DFT results

Ga3Al5N7P (space group P3m1) by PET-OMAD-S (machine-learned potential) (remark: without LO-TO splitting) → highest-frequency Γ mode without LO–TO splitting 779 cm⁻¹
Hf₃CdC₂ (space group No. 194), (112̄0) biaxial strain, ε = +2.4% by r²SCAN → lattice parameter a 3.340 Å, unit-cell parameter c 20.75 Å, ρ 11.32 g/cm^3, average nearest-neighbor distance 2.418 Å, minimum first-shell coordination distance d_min of Hf 2.226 Å, longest Hf bond length in the first coordination shell 2.400 Å
ordered In₀.₆₂₅Al₀.₁₂₅Ga₀.₂₅P₀.₁₂₅As₀.₈₇₅ (space group No. 6) by HSE06 → lattice parameter a 8.355 Å, lattice parameter b 4.181 Å, unit-cell parameter c 11.86 Å, ρ 5.194 g/cm^3, average nearest-neighbor distance 2.532 Å, interaxial angle β in the conventional cell 90.01 degrees
FrLiHgTe2 (space group I-4m2) by HSE06 → calculated minimum direct energy gap 1.397 eV, 50th-percentile optical transition energy 5.163 eV
Fe₇Al (space group No. 139), under biaxial strain of +3.6% in the (001) plane, other dimensions fixed by LDA → density of states N(E) averaged over approximately EF ± 0.2 eV 1.153 states/eV per atom, spin polarization around the Fermi energy 15.68 %, largest local spin magnetic moment μ_spin 2.277 μB, magnetocrystalline anisotropy energy (MAE, easy axis positive) -0.019 meV/atom, magnetocrystalline anisotropy energy density (positive for an easy axis) -0.264 MJ/m³, orbital magnetic moment of the most magnetic element 0.050 μB
LaYAsSb (space group No. 160) by PBEsol → bulk modulus B0 68 GPa
Al5P2AsSb2 (space group P1) by HSE06 → ρ 3.544 g/cm^3, average nearest-neighbor distance 2.440 Å, lattice parameter a 7.061 Å, lattice parameter b 7.063 Å, unit-cell parameter c 10.85 Å
BaSrPb (space group P4/nmm) by r²SCAN → heat of formation -0.72 eV/atom
S (sulfur) (space group No. 63), at a pressure of 3 GPa by HSE06+D3 → calculated minimum direct energy gap 1.646 eV
HgPbSeTe (space group No. 160) by mBJ → calculated Eg 0.62 eV
U₂AsN₂ (space group No. 164) by SevenNet-0 (machine-learned potential) → shear modulus (VRH average) 51.91 GPa, E_Hill 137.3 GPa, elastic constant C11 195.9 GPa, elastic constant C12 99.49 GPa, elastic constant C13 88.70 GPa, elastic constant C33 212.1 GPa
NbMoCr₂C₂ (space group No. 6) by SevenNet-l3i5 (machine-learned potential) → shear modulus (VRH average) 83.04 GPa, E_Hill 225.1 GPa, VRH Poisson's ratio 0.355, polycrystalline P-wave velocity 7.050 km s⁻¹, polycrystalline shear wave velocity 3.341 km s⁻¹, Debye temperature derived from elastic moduli 491.8 K
SmCsSe2 (space group R-3m) by PBEsol → density of states N(E) averaged over approximately EF ± 0.2 eV 2.291 states/eV per atom, mean Fermi velocity ⟨vF⟩ 0.509 10⁵ m/s, spin polarization around the Fermi energy 99.99 %, shear modulus (VRH average) 15.54 GPa, E_Hill 40.25 GPa, elastic constant C11 50.96 GPa
ZrNbGe₂ (space group No. 187), at a pressure of 5 GPa by r²SCAN → density of states N(E) averaged over approximately EF ± 0.2 eV 0.493 states/eV per atom, mean Fermi velocity ⟨vF⟩ 5.491 10⁵ m/s
ordered BiSbS₀.₅Te₂.₅ (space group No. 10) by PET-MAD-S 1.6+D3(BJ) (machine-learned potential) → mean atomic volume 32.3 Å^3/atom
CoPd3In2 (space group Cm), on the lattice of CoCu3In2 by PBEsol → average nearest-neighbor distance 2.600 Å, average nearest-neighbor distance at the 12-coordinate Pd site 2.744 Å
ordered Hg₀.₇₅Zn₀.₂₅S₀.₇₅Te₀.₂₅ (space group No. 6) by MACE-MPA-0 (machine-learned potential) → heat of formation -0.26 eV/atom
Mg₂Mo₄NiRh₅ (space group No. 139), (001) biaxial strain, ε = -2% by r²SCAN → mean atomic volume 14.1 Å^3/atom
Pb₃Si₁₃ (space group No. 160), uniaxial strain ε = +1.5% along [0001] by PET-OMAD-S (machine-learned potential) → mean atomic volume 23.3 Å^3/atom
rhombohedral selenium (space group No. 148), at a pressure of 1.5 GPa by HSE06+D3 → mean atomic volume 25.9 Å^3/atom; vs experiment: Se (R-3) at ambient pressure: volume 27.51 Å³/atom (diffraction)
Pt₂NiPdGe₂ (space group No. 115) by PBEsol+SOC → density of states N(E) averaged over approximately EF ± 0.2 eV 0.188 states/eV per atom
Sc₄Sb₂SiP (space group No. 164) by r²SCAN → calculated Eg 0.00 eV
Pb7Bi2 (space group P-31m), -1.6% biaxial strain in the (0001) plane by HSE06 → calculated Eg 0.00 eV
Mg₃Cd₂ZnTe₆ (space group No. 115) by r²SCAN → mean atomic volume 33.3 Å^3/atom